DFT results

PET-OMat-S (machine-learned potential) gives tetragonal Ta2NbMo2C5 (I4/mmm) an arithmetic mean of the Voigt and Reuss shear moduli of 168.2 GPa, a Hill-averaged Young's modulus of 426.4 GPa, an elastic stiffness c11 of 537.4 GPa, an elastic stiffness c12 of 240.8 GPa, an elastic stiffness c13 of 151.4 GPa and an elastic stiffness c33 of 589.5 GPa.

MACE-MPA-0 (machine-learned potential) gives hexagonal BaGeSi3O9 (P-6c2) an arithmetic mean of the Voigt and Reuss shear moduli of 63.42 GPa, a Hill-averaged Young's modulus of 161.8 GPa, an elastic stiffness c11 of 197.3 GPa, an elastic stiffness c12 of 69.54 GPa, an elastic stiffness c13 of 79.68 GPa and an elastic stiffness c33 of 233.3 GPa.

MACE-MPA-0 (machine-learned potential) predicts that tetragonal HgZn4S5 (I-4m2) has an arithmetic mean of the Voigt and Reuss shear moduli of 26.98 GPa, a Hill-averaged Young's modulus of 71.20 GPa, an elastic stiffness c11 of 110.5 GPa, an elastic stiffness c12 of 28.77 GPa, an elastic stiffness c13 of 56.02 GPa and an elastic stiffness c33 of 89.51 GPa.

revTPSS predicts that Ge3As4 (P-43m) has an arithmetic mean of the Voigt and Reuss shear moduli of 30.08 GPa, a Hill-averaged Young's modulus of 75.85 GPa, an elastic stiffness c11 of 84.34 GPa, an elastic stiffness c12 of 37.04 GPa, an elastic stiffness c44 of 35.34 GPa and a ν_H of 0.261.

PET-OMAD-S (machine-learned potential) predicts that tetragonal TaW4GeSi9 (I4mm) has an arithmetic mean of the Voigt and Reuss shear moduli of 154.8 GPa, a Hill-averaged Young's modulus of 370.4 GPa, an elastic stiffness c11 of 357.5 GPa, an elastic stiffness c12 of 126.6 GPa, an elastic stiffness c13 of 101.1 GPa and an elastic stiffness c33 of 465.0 GPa.

DFT-LDA gives rhombohedral NaSbF4 (R-3m) an arithmetic mean of the Voigt and Reuss shear moduli of 28.06 GPa, a Hill-averaged Young's modulus of 73.31 GPa, an elastic stiffness c11 of 126.7 GPa, an elastic stiffness c12 of 61.36 GPa and an elastic stiffness c13 of 38.02 GPa.

SevenNet-l3i5 (machine-learned potential) gives Cu6AuSn (P4/mmm) an arithmetic mean of the Voigt and Reuss shear moduli of 30.04 GPa, a Hill-averaged Young's modulus of 83.75 GPa, an elastic stiffness c11 of 165.4 GPa, an elastic stiffness c12 of 113.4 GPa, an elastic stiffness c13 of 117.6 GPa and an elastic stiffness c33 of 156.2 GPa.

SevenNet-l3i5 (machine-learned potential) predicts that orthorhombic Mg3NiSi2O8 (Pmc21) has an arithmetic mean of the Voigt and Reuss shear moduli of 70.84 GPa, a Hill-averaged Young's modulus of 177.6 GPa, a ν_H of 0.253, an aggregate compressional wave velocity V_P of 7.790 km/s, a S-wave velocity of the polycrystalline material of 4.477 km/s and a Debye temperature from elastic constants of 674.0 K.

PET-OMat-S (machine-learned potential) gives MnCoPdNi (Pmmm) an arithmetic mean of the Voigt and Reuss shear moduli of 77.27 GPa, a Hill-averaged Young's modulus of 194.5 GPa, a ν_H of 0.258, an aggregate compressional wave velocity V_P of 5.064 km/s, a S-wave velocity of the polycrystalline material of 2.891 km/s and a Debye temperature from elastic constants of 411.8 K.

PET-OMat-S (machine-learned potential) gives orthorhombic Ni6GeSi5 (Pmm2) (remark: doubtful: it relaxed to a cell whose proportions differ from the given one's by over 8%) an arithmetic mean of the Voigt and Reuss shear moduli of 52.05 GPa and a Hill-averaged Young's modulus of 141.5 GPa.

PET-MAD-S 1.6 (machine-learned potential) predicts that trigonal Hg6S5Se (P3m1) has an arithmetic mean of the Voigt and Reuss shear moduli of 12.52 GPa, a Hill-averaged Young's modulus of 34.80 GPa, an elastic stiffness c11 of 70.21 GPa, an elastic stiffness c12 of 47.13 GPa, an elastic stiffness c13 of 38.66 GPa and an elastic stiffness c33 of 82.04 GPa.

PET-OMat-S (machine-learned potential) gives tetragonal BeCo3O4 (I-42m) (remark: not the ground state) an arithmetic mean of the Voigt and Reuss shear moduli of 56.30 GPa, a Hill-averaged Young's modulus of 148.4 GPa, an elastic stiffness c11 of 185.7 GPa, an elastic stiffness c12 of 106.5 GPa, an elastic stiffness c13 of 118.0 GPa and an elastic stiffness c33 of 167.4 GPa.

SevenNet-l3i5 (machine-learned potential) predicts that monoclinic In3AlGaN2Sb3 (Cm) (remark: doubtful: it relaxed to a cell whose proportions differ from the given one's by over 8%) has an arithmetic mean of the Voigt and Reuss shear moduli of 9.84 GPa and a Hill-averaged Young's modulus of 27.09 GPa.

GGA-PBEsol gives In2GaP2As (I-4m2) an arithmetic mean of the Voigt and Reuss shear moduli of 34.24 GPa, a Hill-averaged Young's modulus of 87.83 GPa, an elastic stiffness c11 of 120.0 GPa, an elastic stiffness c12 of 29.22 GPa and an elastic stiffness c13 of 52.14 GPa.

PET-OMAD-S (machine-learned potential) gives trigonal Cd2SnS2Se (P3m1) an arithmetic mean of the Voigt and Reuss shear moduli of 13.56 GPa, a Hill-averaged Young's modulus of 35.19 GPa, an elastic stiffness c11 of 73.17 GPa, an elastic stiffness c12 of 48.72 GPa, an elastic stiffness c13 of 7.65 GPa and an elastic stiffness c33 of 31.34 GPa.

In experiments on ZnGeAs2 (I-42d), the transverse speed of sound is 2.73 km/s. r2SCAN meta-GGA predicts that tetragonal ZnGeAs2 (P-4m2) has an arithmetic mean of the Voigt and Reuss shear moduli of 41.58 GPa, a Hill-averaged Young's modulus of 104.3 GPa, a total energy with respect to the I-42d structure of 27.96 meV per atom, a ν_H of 0.255, an aggregate compressional wave velocity V_P of 4.871 km/s and a S-wave velocity of the polycrystalline material of 2.794 km/s.

MACE-MPA-0 (machine-learned potential) gives orthorhombic MgZn3Se4 (Pmm2) an arithmetic mean of the Voigt and Reuss shear moduli of 22.88 GPa, a Hill-averaged Young's modulus of 60.06 GPa, a ν_H of 0.312, an aggregate compressional wave velocity V_P of 4.302 km/s, a S-wave velocity of the polycrystalline material of 2.248 km/s and a Debye temperature from elastic constants of 257.5 K.

PET-MAD-S 1.6 (machine-learned potential) gives rhombohedral InGa4P2Bi3 (R3m) an arithmetic mean of the Voigt and Reuss shear moduli of 28.11 GPa, a Hill-averaged Young's modulus of 70.90 GPa, an elastic stiffness c11 of 88.97 GPa, an elastic stiffness c12 of 30.94 GPa, an elastic stiffness c13 of 26.09 GPa and an elastic stiffness c33 of 101.6 GPa.

Measurements on HgS (F-43m) find a C11 of 81.3 GPa (cubic), a C12 of 62.2 GPa (β, 300 K) and a C44 of 26.4 GPa (β, 300 K). CHGNet 0.3.0 (machine-learned potential) gives β-HgS (F-43m) an arithmetic mean of the Voigt and Reuss shear moduli of 13.90 GPa, a Hill-averaged Young's modulus of 38.67 GPa, an elastic stiffness c11 of 73.35 GPa, an elastic stiffness c12 of 52.23 GPa, an elastic stiffness c44 of 16.70 GPa and a ν_H of 0.391.

MACE-MPA-0 (machine-learned potential) gives monoclinic In3PAsBi (Pm) an arithmetic mean of the Voigt and Reuss shear moduli of 13.95 GPa, a Hill-averaged Young's modulus of 37.93 GPa, a ν_H of 0.360, an aggregate compressional wave velocity V_P of 3.330 km/s, a S-wave velocity of the polycrystalline material of 1.558 km/s and a Debye temperature from elastic constants of 164.9 K.

Experimentally, Si (Fd-3m) has a shear modulus of 66.5 GPa, a Young's modulus of 163 GPa, a C11 of 165.6 GPa (300 K), a C12 of 64 GPa (cubic, single crystal, 298 K) and a C44 of 79.6 GPa (diamond, single crystal, pure). GGA-PBEsol predicts that Si has an arithmetic mean of the Voigt and Reuss shear moduli of 61.62 GPa, a Hill-averaged Young's modulus of 151.6 GPa, an elastic stiffness c11 of 156.4 GPa, an elastic stiffness c12 of 62.38 GPa and an elastic stiffness c44 of 73.84 GPa.

PET-OMat-S (machine-learned potential) gives orthorhombic Ga5AlAs6 (C222) an arithmetic mean of the Voigt and Reuss shear moduli of 38.80 GPa and a Hill-averaged Young's modulus of 95.90 GPa.

SevenNet-l3i5 (machine-learned potential) gives monoclinic RuCo2NiSi8 (P2/m) an arithmetic mean of the Voigt and Reuss shear moduli of 21.40 GPa and a Hill-averaged Young's modulus of 61.49 GPa.

SevenNet-l3i5 (machine-learned potential) gives tetragonal AlRhCu2 (P4/mmm) an arithmetic mean of the Voigt and Reuss shear moduli of 45.82 GPa, a Hill-averaged Young's modulus of 125.2 GPa, a ν_H of 0.367, an aggregate compressional wave velocity V_P of 5.164 km/s, a S-wave velocity of the polycrystalline material of 2.370 km/s and a Debye temperature from elastic constants of 337.5 K.